Hf2MoCr3 (space group R-3m) by r2SCAN+rVV10 → density 10.82 g/cm³, energy above competing phases 75 meV/atom, cohesive energy 5.07 eV/atom, states at Fermi level 0.55 per eV per atom
SrCd$_2$O$_3$ (space group Cmcm) by Boltzmann equation in r2SCAN → share of the lattice thermal conductivity that is tunnelling between modes at 300 K by the Boltzmann equation in r2SCAN 6.30 %, ratio of the best direction's lattice thermal conductivity to the worst's at 300 K by the Boltzmann equation in r2SCAN 2.33, lattice thermal conductivity in its worst direction at 300 K by the Boltzmann equation in r2SCAN 3.59 W/(m K), mean width of the phonons, as a share of their frequency, at 300 K by the Boltzmann equation in r2SCAN 6.29 %, mean lattice thermal conductivity in r2SCAN at 300 K 5.31 W/(m K)
HoZnAsO (space group R-3m) by r2SCAN+rVV10 (remark: 4f moments left out) → net magnetic moment 0.00 μB per atom
karrooite (MgTi2O5) (space group Cmcm) by r2SCAN+U → volume 11.4 Å³ per atom [measured: volume = 11.37 Å³/atom (diffraction)]